First-principles data

| Crystal | Symmetry | Functional | Volume [Å³/atom] | measured |
|---|---|---|---|---|
| triclinic AlBaBeI7 | P1 | r²SCAN | 44.5 | - |
| tetragonal C4CaN4S4Zn | I-4 | r²SCAN | 19.8 | - |
| AuSnSb | P213 | r²SCAN | 25.0 | - |
| orthorhombic AlB4Co4 | Immm | r²SCAN | 8.4 | - |
| cubic Ru3Sn7 | Im-3m | r²SCAN | 20.8 | volume 20.46 Å³/atom (293 K, diffraction) |
| GaAsO4 | C2221 | HSE | 15.8 | GaAsO4 (P3121): volume 13.61 Å³/atom (173 K, diffraction) |
| rhombohedral NaNbS3 | R3c | r2SCAN+rVV10 | 21.4 | - |
| SrSb2O6 | R32 | HSE | 13.1 | SrSb2O6 (P-31m): volume 14.35 Å³/atom (294 K, diffraction) |
| PdSiTe | Pca21 | r2SCAN+rVV10 | 20.0 | - |
| TlGaSe2 | I4/mcm | HSE06+D3 | 24.8 | volume 26.01 Å³/atom (diffraction) |
| monoclinic Hf3K2S3Se3 | Cm | r2SCAN+rVV10 | 24.9 | - |
| orthorhombic NbSiZr | Pnma | r²SCAN | 18.1 | - |